We ran r²SCAN+U on MnSbF8 in C2/c and found that its ρ is 4.06 g/cm^3 and its energy above the lowest-energy combination of other phases is 40 meV per atom.
When LuSeF in P63/mmc is calculated with r2SCAN, the enthalpy of formation is -3.07 eV atom⁻¹.
We ran RPBE against the same mixture on ordered Sc0.5Al0.5N in R-3m (compare: mixture) and found that its RPBE reaction energy for formation from the competing phases is 182 meV per atom.
When NaSrCrH6 in F-43m is calculated with r2SCAN, the largest atomic magnetic moment is 2.05 μ_B, the Js is 0.00 T and the FM stabilisation energy against the most favourable competing order is -4 meV per magnetic atom.
When Ta3C2 in P63/mmc is calculated with r2SCAN, the bulk modulus B is 293 GPa.
When TlRbSeO3 in P-3 is calculated with HSE06, the calculated E_gap is 3.74 eV.
When PbPF7 in P-1 is calculated with HSE06, the calculated direct gap Eg^dir is 7.21 eV.
When Ba2Au2BiSb in P-6m2 is calculated with r2SCAN, the V/N is 32.2 Å^3/atom.
When Y4C3 in I-43d is calculated with diffusion Monte Carlo on cohesion (with LDA's fixed nodes), the atomisation energy per atom calculated with diffusion QMC is 6.11 eV atom⁻¹.
When NdFeO3 in Pnma is calculated with r²SCAN+U, the enthalpy of formation is -2.81 eV atom⁻¹. In the lab, it shows a formation enthalpy of -1362 kJ/mol (298.15 K).
When CoHfSi in Pnma is calculated with r2SCAN, the enthalpy of formation is -0.80 eV atom⁻¹.
When CuSr2H6 in P-3m1 is calculated with r2SCAN, the enthalpy of formation is -0.35 eV atom⁻¹.
When ReHfSi in P-62m is calculated with r2SCAN, the V/N is 15.7 Å^3/atom.
We ran r2SCAN on EuRhSb in Pnma and found that its V/N is 22.6 Å^3/atom.
We ran r2SCAN on VMoC2 in P63/mmc and found that its elastic shear modulus is 229 GPa and its elastic modulus (E) is 554 GPa.
When SrCoF4 in I41/a (j: 1.4, double counting: following, kelvin: 600) is calculated with PBEsol+DMFT at 600 K with J = 1.4 eV, paramagnetic, the maximum persistent local magnetic moment along one axis in the paramagnetic state (DMFT) is 2.9 μ_B and the largest instantaneous local magnetic moment along one axis from DMFT is 2.95 μ_B.
We ran r²SCAN+U on Mo2FeCs6O10 in P-1 and found that its largest atomic magnetic moment is 3.15 μ_B, its Js is 0.00 T and its FM stabilisation energy against the most favourable competing order is -104 meV per magnetic atom.
When AuPdRbCl4 in P21/m is calculated with r2SCAN, the ρ is 4.13 g/cm^3, the energy above the lowest-energy combination of other phases is 44 meV per atom and the E_coh per atom is 2.94 eV atom⁻¹.
When Ni4FeY in Cmmm is calculated with PBEsol, the magnetization M is 0.65 μB/atom. In the lab, Ni4FeY (P6/mmm) shows a saturation moment per atom of 0.597 μB.
We ran r2SCAN on CoNiTlSe2 in P4/nmm and found that its enthalpy of formation is -0.29 eV atom⁻¹.
We ran HSE06 on Ba(OH)F·2H2O in P4/nmm and found that its calculated direct gap Eg^dir is 6.54 eV.
We ran r2SCAN on W2CuLi2O8 in P-1 and found that its ρ is 6.85 g/cm^3, its energy above the lowest-energy combination of other phases is -7 meV per atom and its E_coh per atom is 5.66 eV atom⁻¹.
We ran PBE on Ta3Zr5C7 in Cm and found that its V/N is 13.0 Å^3/atom.
We ran r2SCAN on Be2CoB2 in Immm and found that its bulk modulus B is 206 GPa.
When CdPbAg2S4 in Pc is calculated with r²SCAN+rVV10, the ρ is 5.52 g/cm^3, the energy above the lowest-energy combination of other phases is 112 meV per atom and the E_coh per atom is 3.19 eV atom⁻¹.
When Cs2As4O7 in C2 is calculated with r2SCAN, the V/N is 22.6 Å^3/atom.
We ran r²SCAN+U on WMnCl5 in P-6 and found that its magnetization M is 0.00 μB/atom.
We ran r²SCAN+U on Ba2CoTaO6 in C2/m and found that its V/N is 13.8 Å^3/atom.
We ran PBE on BeB2 in R-3m and found that its ρ is 2.51 g/cm^3, its energy above the lowest-energy combination of other phases is 64 meV per atom, its E_coh per atom is 5.35 eV atom⁻¹ and its electronic DOS g(EF) is 0.00 per eV per atom. In experiments on BeB2 (phase not stated), the density is 2.42 g/cm³ (pycnometry).
We ran HSE06 on SnGe2Br4 in P-3m1 and found that its calculated direct gap Eg^dir is 0.69 eV.
When BiSn2Au2 in P63/mmc is calculated with r2SCAN, the bulk modulus B is 77 GPa.
When ordered Rb0.5K0.5Fe2S3 in Amm2 is calculated with r2SCAN, the calculated E_gap is 1.38 eV.